Simulation summary

| crystal | symmetry | system | method | remark | atomic volume [Å3/atom] | experimental value |
|---|---|---|---|---|---|---|
| orthorhombic Ba2TiSnO6 | Amm2, No. 38 | uniaxially strained by -1% along [001] | rigid-ion Morse (force field) | doubtful | 13.4 | - |
| VTi3Si4 | Pmmm | -0.5% biaxial strain in the (001) plane | r²SCAN | - | 13.9 | - |
| PbSnSeTe | R3m | - | LDA | - | 28.7 | - |
| trigonal Sn2Si3Ge4C | P3m1, No. 156 | under an applied pressure of 2 GPa | GGA-PBE | - | 21.8 | - |
| cubic Zn4VN4 | P-43m, No. 215 | under an applied pressure of 10 GPa | GGA-PBEsol | - | 10.9 | - |
| ilmenite MgSnO3 | - | - | PET-OMat-S (machine-learned potential) | - | 11.7 | - |
| monoclinic HfTaNb4N6 | Pm, No. 6 | - | GGA-PBEsol | doubtful: it relaxed to a cell whose proportions differ from the given one's by over 8% | 10.6 | - |
| trigonal Li2TaO2 | P-3m1, No. 164 | - | GGA-PBEsol | - | 9.0 | - |
| beta-WSi2 | - | -2% biaxial strain parallel to (11-20) | r2SCAN+rVV10 | - | 12.9 | unstrained WSi2 (I4/mmm): volume 13.48 Å³/atom (diffraction) |
| orthorhombic LiMnPO4 | Fdd2, No. 43 | - | GGA-PBE | not the ground state | 11.0 | LiMnPO4 (Pnma): volume 10.81 Å³/atom (diffraction) |
| hexagonal ordered Ge1.5Si1.5N4 | P-6, No. 174 | +3.6% biaxial strain parallel to (0001) | GGA-PBE | - | 12.3 | - |
| orthorhombic ordered Si0.5Sn0.5 | Imm2, No. 44 | - | GGA-PBE | - | 27.9 | - |
| rock-salt PbSe | Fm-3m | -0.5% biaxial strain in the (111) plane | LAK | - | 31.5 | unstrained PbSe (Fm-3m): volume 28.45 Å³/atom (120 K, diffraction) |
| tetragonal ZrNbCN | P4/mmm, No. 123 | uniaxially strained by -1.5% along [001] | WC | - | 11.4 | - |
| tetragonal FeB | I4_1/amd, No. 141 | - | revTPSS | - | 7.8 | FeB (Pnma): volume 8.23 Å³/atom (300 K, diffraction) |
| monoclinic YInSi2O7 | C2, No. 5 | uniaxially strained by -1% along [001] | PET-OMat-S (machine-learned potential) | - | 12.8 | - |